Computed values

At the HSE06 level, Li<sub>4</sub>HF<sub>3</sub> (Pm-3m, No. 221) (uniaxially strained by +1.5% along [111]) shows a lattice constant a of 4.028 Å, a density of 2.180 g/cm³, a mean distance to the nearest neighbour of 2.014 Å, a shortest distance from Li to its first shell of neighbours of 2.014 Å, a longest distance from Li to its first shell of neighbours of 2.014 Å and a mean transverse strain of -0.172 %.
At the r2SCAN level, C<sub>6</sub>H<sub>22</sub>Br<sub>4</sub>N<sub>2</sub>Sn (P-1, No. 2) (at p = 2 GPa) (remark: doubtful) shows a hole mass (harmonic mean over directions) of 2.323 m_e.
At the HSE06 level, VPdTe<sub>4</sub> (Cm, No. 8) shows a density of states within about 0.2 eV of the Fermi level of 0.273 states/eV per atom, a spin polarisation near the Fermi level of 0.67 % and a largest spin moment on one atom of 1.560 μB.
At the LDA level, MgSn<sub>3</sub>O<sub>4</sub> (I4mm, No. 107) (under +3.6% shear between [110] and [001]) shows a calculated band gap of 0.96 eV.
At the TASK level, CsRbMgCrH<sub>6</sub> (P3m1, No. 156) (opposite spins on successive (10-11) layers) shows a largest spin moment on one atom of 2.135 μB.
According to r2SCAN+rVV10, Sr3MnFeO7 (Cmmm) (remark: doubtful: it includes the strain energy of another functional's geometry) has a formation energy of -2.64 eV/atom.
At the LDA level, HfTi<sub>2</sub>Cr<sub>2</sub>N<sub>5</sub> (R3m, No. 160) (+2.4% equibiaxial strain in (0001), other strain components zero) shows a density of states within about 0.2 eV of the Fermi level of 0.406 states/eV per atom, a spin polarisation near the Fermi level of 9.01 % and a largest spin moment on one atom of 2.556 μB.
At the r2SCAN level, PbHg<sub>2</sub>STe<sub>2</sub> (Imm2, No. 44) (at the lattice parameters of PbCd<sub>2</sub>STe<sub>2</sub>) shows a hole mass (harmonic mean over directions) of 0.697 m_e.
According to HSE06+D3(BJ), In2Te3 (P3m1) (remark: doubtful: it includes the strain energy of another functional's geometry) has a formation energy of -0.06 eV/atom. Measurements on In2Te3 (ZnS type, F-43m) find a formation enthalpy of -199 kJ/mol (298 K).
According to r2SCAN+D3(BJ), MgCdSn4O6 (Pm) (-2% biaxial strain in the (001) plane) has an energy relative to the unstrained cell of 2.517 meV/atom and a mean in-plane stress, positive in tension of -1.002 GPa.
At the HSE06 level, CaCuSbTe3 (P21/m) shows a density of 5.708 g/cm³, a mean distance to the nearest neighbour of 2.874 Å, a lattice constant a of 9.022 Å, a lattice constant b of 4.270 Å, a lattice constant c of 9.364 Å and a β of the conventional cell of 101.2 °.
At the r2SCAN level, tetragonal perovskite KNbO<sub>3</sub> (under biaxial strain of -2% in the (110) plane) shows a volume of 12.6 Å³/atom. In experiments on unstrained KNbO3 (P4mm), the volume is 12.98 Å³/atom (diffraction).
According to PBEsol, Mg<sub>6</sub>MnAs<sub>2</sub> (P-62c, No. 190) (remark: not the ground state) has a net magnetic moment of 0.38 μB/atom.
According to HSE06, TiTaNi<sub>2</sub>Al<sub>4</sub> (Pmm2, No. 25) has a density of states within about 0.2 eV of the Fermi level of 0.364 states/eV per atom.
According to PBEsol, AgIn2Br7 (R-3m) has a density of states within about 0.2 eV of the Fermi level of 0.421 states/eV per atom.
At the r2SCAN level, In<sub>3</sub>AlN<sub>3</sub>Sb (Pm, No. 6) shows a calculated band gap of 0.00 eV.